When a NaCl-type scandium monoantimonide(001) slab (17.6 Å film) is calculated with DFT-PBEsol (remark: doubtful: it includes the strain energy of another functional's geometry), the surface energy is 0.7 J/m². We ran AM05 on an anatase-type zirconium(IV) oxide(100) slab (I41/amd) (10.1 Å film) and found that its calculated band gap is 3.6 eV. When bulk ZrO2 (P21/c) is measured, the band gap is 5.5 eV. We ran HSE06@PBE on a neutral P-on-As antisite (site 2 of 4) in Ga5PAs4 (Cm) (30-atom cell) and found that its calculated widest gap near the Fermi level is 1.505 eV and its calculated gap between filled and empty levels is 1.505 eV. In experiments on undoped GaP0.2As0.8 (alloy, F-43m), the band gap is 1.65 eV (300 K, direct, electroreflectance). When a sheet of 1T-SnSe2 (P-3m1) (2 layers) is calculated with hybrid DFT (HSE06), the ionization potential is 6.5 eV. When Sc2AsP (P4/mmm) is calculated with PET-OMat-S (machine-learned potential), the highest zone-centre vibration of the computed cell is 271.4 cm⁻¹ and the energy of mixing from ScAs and ScP in the Fm-3m structure is 12.37 meV/atom. We ran rev-vdW-DF2 on a two-dimensional crystal of monoclinic TaMoAs2I2 (Cm) (2 layers) and found that its density of states within about 0.2 eV of the Fermi level is 0.418 states/eV per atom. When neutral Ge_{Si} in monoclinic Mg2GeSiN4 (Pc) (32-atom cell, from the pure elements) is calculated with revTPSS (remark: doubtful: it includes the strain energy of another functional's geometry), the formation energy is 2.6 eV. When neutral V_{O} (4-fold site) in cubic In2Ge2O7 (indium digermanate) (Fd-3m) (44-atom cell, from the pure elements) is calculated with SevenNet-l3i5 (machine-learned potential), the formation energy is 4.4 eV. When a monoclinic FeMoSi2(100) slab (P21) (9.3 Å film) is calculated with DFT-PBEsol, the density of states within about 0.2 eV of the Fermi level is 0.846 states/eV per atom, the spin polarisation near the Fermi level is 0.22 % and the largest spin moment on one atom is 1.525 μB. When a beta-platinous iodide(010) slab (12.8 Å film) is calculated with DFT-PBE, the electron affinity is 5.0 eV. When a two-dimensional crystal of monoclinic In5GaTe3Se3 (Cm) (1 layer) is calculated with r²SCAN+D3(BJ), the mean distance to the nearest neighbour is 2.637 Å, the height between the outermost atoms is 5.589 Å, the lattice constant a is 7.144 Å and the lattice constant b is 12.33 Å. When neutral Li_{Nb} in rhombohedral Li2TaNbO6 (R3) (40-atom cell) is calculated with DFT (LDA), the mean outward shift of the defect site's first shell of neighbours is 0.088 Å and the largest shift of a host atom is 0.211 Å. When a two-dimensional crystal of AlGa3Te2SeS is calculated with DFT-PBEsol, the calculated band gap is 1.3 eV. We ran DFT (r2SCAN) on Sb_{Sn} in stannite copper cadmium tin selenide (1 in 4) and found that its lattice constant a is 5.866 Å, its lattice constant c is 11.52 Å, its mean distance from the doped site to its 4 nearest neighbours is 2.680 Å and its change in volume per atom is 0.700 %. We ran DFT-PBEsol on the (11-20) surface of Sn3CGe2 (P3m1) (4.1 Å film) and found that its electron affinity is 4.1 eV. We ran DFT-PBEsol on omega-tungsten diboride and found that its density of states within about 0.4 eV of the Fermi level is 0.262 states/eV per atom.